Computed values

SrScS2 (R-3m), on the lattice of CaScS2
functional: HSE12s
bulk modulus B0: 111 GPa

PuRh3 (Pm-3m)
functional: r²SCAN-L
volume per atom: 16 Å3/atom
measured: volume = 16.11 Å³/atom (diffraction)